DFT results

HSE06 hybrid DFT run on chalcopyrite BeGeN₂, (100) biaxial strain, ε = +0.8% finished: calculated direct gap E_g,dir = 4.522 eV [measured: unstrained BeGeN2 (Pmc21): band gap 4.9 eV (powder, diffuse reflectance)]
HISS run on Y₂N (R3̄m) finished: D(E) averaged from about 0.2 eV below to about 0.2 eV above E_F = 0.674 states/eV per atom
HSE06 hybrid DFT run on ScNbCr₄ (F4̄3m) finished: ΔH_f = 0.76 eV/atom
SCAN run on BaBeSiO4 (Cm) finished: calculated E_g = 5.14 eV
r2SCAN meta-GGA run on Mg3AgCu2 (P4/mmm) finished: electrical resistivity at 300 K = 4.3 μΩ-cm
HSE06 hybrid DFT run on InGaSSe2 (Cc) finished: calculated E_g = 2.46 eV
r2SCAN meta-GGA run on Zr3Ga (Pm-3m), on the lattice of Zr3Sn finished: D(E) averaged from about 0.2 eV below to about 0.2 eV above E_F = 0.815 states/eV per atom, avg. Fermi velocity v_F = 3.304 10⁵ m/s, Drude ħω_p (rms average over x, y and z) = 3.731 eV, ρ × λ (directional average) = 14.36 10⁻¹⁶ Ω m²
SevenNet-0 (machine-learned potential) run on SrCo₂Ga₂ (I4/mmm) finished: stiffness matrix element C44 = 22.91 GPa, ν_H = 0.357, v_L (polycrystal) = 4.102 km/s, v_t (polycrystal) = 1.933 km/s, Debye characteristic temperature from elastic data = 247.2 K
PET-OMat-S (machine-learned potential) run on V₃Ni₂ (I4/mmm), uniaxial [001] strain of -1% finished: mean atomic volume = 12.1 Å3/atom
PET-MAD-S 1.6+D3(BJ) (machine-learned potential) run on Cd3Hg2Zn3S8 (P3m1), -3% biaxial strain in the (0001) plane, other dimensions held finished: E(ε) − E(0) = 18.78 meV/atom, average in-plane stress (tensile positive) = -4.647 GPa
MACE-MPA-0 (machine-learned potential) run on Cs2MoO2S2 (C2/c), -3.6% biaxial strain in the (001) plane, other dimensions held finished: E(ε) − E(0) = 9.449 meV/atom, average in-plane stress (tensile positive) = -1.502 GPa
r2SCAN meta-GGA run on silver tantalate (C2/m), (010) biaxial strain, ε = -1.6% finished: calculated direct gap E_g,dir = 2.309 eV